In2Ge2Te [R-3m] / r²SCAN+rVV10 / volume: 30.6 Å³ per atom
K4GeSe4 [P-43n] / r²SCAN+rVV10 / volume: 31.9 Å³ per atom
Ni4PdPt3 [P4/mmm] / r²SCAN / volume: 13.1 Å³ per atom
Fe7Ga [I4/mmm] / r²SCAN / volume: 11.9 Å³ per atom
AuIn2 [Fm-3m] / r²SCAN / volume: 23.7 Å³ per atom; vs measured: volume 22.91 Å³/atom (diffraction)
Sr3Pt3Zn2 [Cmcm] / r²SCAN / volume: 23.1 Å³ per atom
C6H5ON2Cl [P2_1/c] / r²SCAN+rVV10 / volume: 10.5 Å³ per atom; vs measured: volume 11.26 Å³/atom (293 K, diffraction)
B19 VPt / r²SCAN / volume: 14.3 Å³ per atom; vs measured: VPt (P4/mmm): volume 14.08 Å³/atom (diffraction)
Pd3Au13 [Amm2] / r²SCAN / volume: 17.0 Å³ per atom
half-Heusler MgNiSb [F-43m] / r²SCAN+rVV10 / volume: 18.1 Å³ per atom
Lu5In3 [P6_3/mcm] / r²SCAN+rVV10 / volume: 26.4 Å³ per atom
Zn2InPN4 [Pc] / r²SCAN+rVV10 / volume: 11.5 Å³ per atom